{"compound": "rutile GeO2", "space_group": "P42/mnm", "method": "GGA-PBEsol", "remark": "doubtful; without LO-TO splitting", "highest optical phonon frequency at Γ [cm^-1]": 817, "experiment": "highest zone-centre phonon 873 cm⁻¹ (rutile-type, 300 K, micro-Raman spectroscopy)"}
{"compound": "Al4 Co1 Ni1 Rh2", "space_group": "P4/mmm", "method": "PET-OMat-S (machine-learned potential)", "remark": "without LO-TO splitting", "highest optical phonon frequency at Γ [cm^-1]": 416}
{"compound": "Ba1 Mo1 S4", "space_group": "I41/a", "method": "PET-OMAD-S (machine-learned potential)", "remark": "without LO-TO splitting", "highest optical phonon frequency at Γ [cm^-1]": 495}
{"compound": "Co1 Ni9 Pt2", "space_group": "P4/mmm", "method": "PET-OMat-S (machine-learned potential)", "remark": "without LO-TO splitting", "highest optical phonon frequency at Γ [cm^-1]": 268}
{"compound": "Fe5 Ni3", "space_group": "Cmmm", "method": "SevenNet-0 (machine-learned potential)", "remark": "without LO-TO splitting", "highest optical phonon frequency at Γ [cm^-1]": 306}
{"compound": "P2 Pb1 Si1", "space_group": "P3m1", "method": "SevenNet-l3i5+D3(BJ) (machine-learned potential)", "remark": "without LO-TO splitting", "highest optical phonon frequency at Γ [cm^-1]": 505}
{"compound": "ordered CuAl0.5Ga0.5S2", "space_group": "I-4", "system": "(001) in-plane biaxial strain of -3%", "method": "GGA-PBE", "remark": "without LO-TO splitting", "highest optical phonon frequency at Γ [cm^-1]": 436}
{"compound": "ordered ZnS0.8Te0.2", "space_group": "R3m", "method": "PET-OMAD-S+D3(BJ) (machine-learned potential)", "remark": "without LO-TO splitting", "highest optical phonon frequency at Γ [cm^-1]": 350}